Computed values

r2SCAN run on Zr5Sn3B (zirconium tin boride) [P6_3/mcm, no. 193] finished: V/N = 20.5 Å³ per atom
r2SCAN run on WMo [Fd-3m] finished: V/N = 15.8 Å³ per atom
r2SCAN run on RhAl5 intermetallic [I4/mcm, no. 140] finished: V/N = 16.4 Å³ per atom
PBEsol run on La4PdCu3 intermetallic [Pmm2, no. 25] finished: V/N = 24.0 Å³ per atom
r2SCAN+D4 run on antimony trifluoride [Ama2, no. 40] finished: V/N = 15.9 Å³ per atom; vs experiment: volume = 16.76 Å³/atom (diffraction)
r2SCAN+rVV10 run on NaBiSe2 (sodium bismuth selenide) [R-3m, no. 166] finished: V/N = 26.4 Å³ per atom
r2SCAN run on Hf3Sb (hafnium antimonide) [I-4, no. 82] finished: V/N = 22.2 Å³ per atom
r2SCAN+rVV10 run on BiZrO4 (bismuth zirconium oxide) [P-1, no. 2] finished: V/N = 13.1 Å³ per atom
r2SCAN run on Tb4IrAg [F-43m] finished: V/N = 25.6 Å³ per atom
r2SCAN run on L12 TaCo3 finished: V/N = 11.8 Å³ per atom; vs experiment: volume = 12.36 Å³/atom (diffraction)
HSE06 run on Cu2HgIn2S5 (copper mercury indium sulfide) [C222_1, no. 20] finished: V/N = 22.4 Å³ per atom
r2SCAN run on CaTm3Mn4Si4 [P4mm] finished: V/N = 18.9 Å³ per atom